Simulation summary

hexagonal AlB2 [P6/mmm] | hybrid DFT (HSE06) (remark: doubtful: the k-mesh, or the interpolation on it, may be too coarse; without LO-TO splitting) | highest phonon wavenumber at q = 0 (without LO–TO splitting) 995 1/cm [expt.: highest zone-centre phonon 980 cm⁻¹ (hexagonal AlB2-type, Raman scattering)]
monoclinic Cd3ZnS3Te [Pm], -0.5% (010) biaxial strain | hybrid DFT (HSE06) | calculated Eg (direct) 1.750 eV | energy relative to the unstrained structure 0.352 meV/atom | average in-plane stress (σxx + σyy)/2 (tensile > 0) -0.428 GPa
orthorhombic Co2Ni2GaHg3 [Fmmm] | MACE-MPA-0 (machine-learned potential) | bulk elastic modulus 124 GPa
LaAg4Al2 [I4/mmm] | DFT (r2SCAN) | cell volume per atom 19 Å³/atom
tetragonal Co2AgSi2 [P4/mbm], lattice parameters set to Co2CuSi2 values | DFT (LDA) | calculated electronic band gap 0.0 eV
rhombohedral K2CdSnCl6 [R-3] | HISS+SOC | single-crystal elastic constant C33 30.87 GPa | single-crystal elastic constant C44 9.18 GPa | highest Γ-point phonon frequency of the simulation cell 261.6 1/cm | Poisson's ratio (Voigt–Reuss–Hill average) 0.352 | longitudinal acoustic velocity (polycrystalline average) 3.686 km s⁻¹ | aggregate shear-wave velocity VS 1.762 km s⁻¹
MgAs2P2 [P21/c] | PBEsol+D3 | highest Γ-point phonon frequency of the simulation cell 419.6 1/cm | enthalpy of mixing ΔH_mix from the P21/c end members MgP4 and MgAs4 42.19 meV/atom
monoclinic K2AcLaSe4 [P2/m] | SOGGA | hole effective mass (harmonic mean over directions) 0.574 m0
monoclinic YCuSnSe2S [Cc], +2.4% (100) biaxial strain | r²SCAN+rVV10 | cell volume per atom 24 Å³/atom
tetragonal Ta2WRu2 [I4mm], lattice parameters set to Ta2WMo2 values | WC | average DOS within approximately ±0.2 eV of the Fermi level 1.423 states/eV per atom
orthorhombic Ga3Al2P3Sb2 [Imm2] | PET-OMat-S (machine-learned potential) | cell volume per atom 24 Å³/atom
AlAg [Pmmn] | r²SCAN+SOC | average DOS within approximately ±0.4 eV of the Fermi level 0.234 states/eV per atom
rhombohedral C5N4 [R3c], at 1.5 GPa | r²SCAN+D3(BJ) | cell volume per atom 13 Å³/atom
Co2PtNi [I4/mmm] | EAM (force field) | Voigt–Reuss–Hill shear modulus 57.86 GPa | Young's modulus (Voigt–Reuss–Hill average) 158.0 GPa | single-crystal elastic constant C11 232.3 GPa | single-crystal elastic constant C12 174.4 GPa | single-crystal elastic constant C13 177.4 GPa | single-crystal elastic constant C33 241.9 GPa
trigonal Ba2CaSrNb2O9 [P-3m1] | AM05 | cell volume per atom 16 Å³/atom
GeNbSi2C3Sn [Cm] | hybrid DFT (HSE06) (remark: without LO-TO splitting) | highest phonon wavenumber at q = 0 (without LO–TO splitting) 773 1/cm
SrCoF6 [R-3m], +0.75% uniaxial strain along [1-100] | DFT (PBEsol) | magnetization M 0.1 Bohr magnetons per atom
orthorhombic LiTlCl2 [Cmcm], +1.5% (010) biaxial strain | CHGNet 0.3.0 (machine-learned potential) | energy relative to the unstrained structure 0.520 meV/atom | average in-plane stress (σxx + σyy)/2 (tensile > 0) 0.190 GPa
monoclinic MoAs2 [C2/m], [001] axis strained uniaxially by +3% | DFT (r2SCAN) | maximum distance from Mo to its first-shell neighbors 3.300 Å | mean ε_trans -0.754 %
hexagonal Zr6Ga2P [P-62m] | PET-MAD-S 1.6 (machine-learned potential) | cell volume per atom 20 Å³/atom
tetragonal Mg2Sc2Cd3Zn [P-4m2] | hybrid DFT (HSE06) | average DOS within approximately ±0.2 eV of the Fermi level 0.324 states/eV per atom
rhombohedral LaBiAl2O6 [R3] | SG4 | lowest zone-center optical phonon frequency (negative if imaginary) 85.79 1/cm
B2PSb [R3m] | HSEsol | calculated Eg (direct) 2.230 eV
monoclinic In2S3 [C2/m] | hybrid DFT (HSE06) | calculated electronic band gap 1.9 eV [expt.: In2S3 (I41/amd): band gap 2.1 eV]